compound, symmetry, method, calculated energy band gap [eV], experimental value
Nb2VSe6, P-1, r2SCAN+rVV10, 0.00, -
PbBi2Se4, R-3m, HSE06, 0.90, band gap 0.32 eV
CuSbS, Pmn2_1, r²SCAN, 0.00, -
NbSbO4, P-1, HSE06, 3.47, NbSbO4 (Pna21): band gap 3.1 eV (powder)
BaSr3Pd2O4F4, P4mm, HSE06, 0.36, -
Sr2CoSbN, P4/mmm, HSE06, 0.00, -
NaMo(SO4)2, P-3, HSE06, 3.96, -
AuAsOSe, P2_1, HSE06, 2.55, -
Ni5PdPt4, P4/mmm, HSE06, 0.00, -
In5Te, Cmmm, r²SCAN, 0.00, -
C10H23NOZn, P-1, r2SCAN+rVV10, 4.30, -
Tl2SnTe5, I4/mcm, HSE06, 0.29, Tl2SnTe5 (phase not stated): band gap 0.25 eV (Seebeck curve shape)
CaFe2O4-type NaRu2O4, -, HSE06, 0.00, -
C23H27BrO4, P1, HSE06, 3.75, -
La5Rh2Ga, I4/mcm, r²SCAN, 0.00, -
Ba2GaSbAs, P2_1/m, HSE06, 0.00, -
CeMgI6, P-31m, HSE06, 1.57, -
Pb4P6N12S, I-43m, HSE06, 3.12, -
K4CeBi3S8, R-3m, HSE06, 2.41, -
ZrNCl, R-3m, HSE06, 2.73, band gap 2.5 eV
MgCoB4, Pbam, r²SCAN, 0.00, -
Sr2ZnN2, I4/mmm, GW (G0W0 from r2SCAN), 1.98, -
UPtSn, P-62m, r²SCAN, 0.00, -
Mg2RhH5, P4/nmm, HSE06, 1.29, -